Benchmark for Sr4Al6O12(SO4) (I-43m)

Volume: calculated: r2SCAN 15.04 Å³/atom | experiment: 15.38 Å³/atom (diffraction)